Ge₂Sc₂Te₅ (P3m1) by DFT-HSE06 => theoretical band gap 0.00 eV
SnSSe (Pc) by DFT (LDA) => theoretical band gap 1.25 eV [experimental value: SnSSe (alloy, P-3m1): band gap 1.59 eV (nanostructure, diffuse reflectance)]
SnSi₃ (Pmn2₁), +5.4% [010]/[100] shear strain by DFT (LDA) (remark: doubtful: the gap is so narrow that the bands may be crossed or inverted) => theoretical band gap 0.08 eV
HfTiO₄ (Cmmm), using the SnHfO₄ cell parameters by DFT-PBE => theoretical band gap 1.96 eV [experimental value: HfTiO4 (orthorhombic, Pbcn): optical gap 3.42 eV (film, as deposited, indirect allowed transition, XPS Hf:Ti 0.48:0.52, optical absorption)]
Cu₄Pt (Immm), +0.8% (001) biaxial strain by DFT-PBEsol => theoretical band gap 0.00 eV
AlScLa₂O₆ (R3̄), using the La₂LuAlO₆ cell parameters by DFT-PBEsol => theoretical band gap 4.36 eV
Na₄Cl₃Br (I4/mmm), +0.75% (100) biaxial strain by HSE06@PBE => theoretical band gap 5.87 eV
GeGa₂Te₄ (R3̄m) by LDA (VWN) => theoretical band gap 0.00 eV
Bi₂Li₅Na (P3m1), using the NaLi₅Sb₂ cell parameters by GW (G0W0 from PBE) => theoretical band gap 0.94 eV
layered hexagonal aluminium nitride (P6₃/mmc), pressure: 10 GPa by DFT-PBE => theoretical band gap 3.76 eV [experimental value: AlN (hexagonal) at ambient pressure: band gap 6.2 eV (300 K, direct)]
MnZnTe₂ (Pmmm), +1.5% (010) biaxial strain by DFT-PBE => theoretical band gap 0.00 eV [experimental value: unstrained MnZnTe2 (alloy, F-43m): optical gap 2.0 eV (UV-vis-NIR absorption edge)]
Sb4Se3Te3 (P-1) by PBE+D3(BJ) (remark: doubtful: it relaxed to a cell whose proportions differ from the given one's by over 8%) => theoretical band gap 0.00 eV [experimental value: Sb2Se1.5Te1.5 (alloy): optical gap 0.09 eV (optical properties)]
Pd₃Pt₃La₂ (P4̄m2) by AM05 => theoretical band gap 0.00 eV
Zn₅S₂Se₂Te (I4̄m2) by DFT-r2SCAN => theoretical band gap 1.53 eV
AlInN₂ (Pna2₁), uniaxial strain ε = +1% along [010] by DFT (LDA) => theoretical band gap 1.71 eV [experimental value: Al0.5In0.5N (alloy, wurtzite, P63mc): optical gap 2.56 eV (film, sputtered on sapphire, degenerate n-type 10^20-10^21 cm-3, Burstein-Moss shifted)]
ZrSSe (P3m1) by DFT-HSE06 => theoretical band gap 1.19 eV [experimental value: ZrSSe (P-3m1): band gap 1.46 eV (single crystal, n-type, approximate)]
Ga₃InO₆ (R3̄), ordered, space group R3̄, 12% unlike pairs by DFT-PBE => theoretical band gap 2.09 eV [experimental value: (In0.25Ga0.75)2O3 (alloy): band gap 4.55 eV (PLD film)]
Cu₄GeSiO₈ (I4̄) by DFT-r2SCAN => theoretical band gap 0.00 eV
ZrHfS₂Se₂ (P3̄m1), +1% (0001) biaxial strain by HSEsol => theoretical band gap 0.81 eV
MoSe₂ (molybdenum(IV) selenide), nanosheet, -1.2% in-plane uniaxial strain perpendicular to the shortest lattice vector by PW91 => theoretical band gap 1.49 eV
trigonal NaK₃Se₂O₈, ε = +3% along [11̄00], all other strain components zero by SCAN => theoretical band gap 4.43 eV
Cu₂Zr₃Hf (P2/m), +4.5% [001]/[010] shear strain by DFT-PBE => theoretical band gap 0.00 eV
SnGeO₂ (Cmc2₁) by HSE06@PBE => theoretical band gap 2.27 eV
HfSi₂GeO₈ (P1̄) by GW (G0W0 from PBE) => theoretical band gap 4.97 eV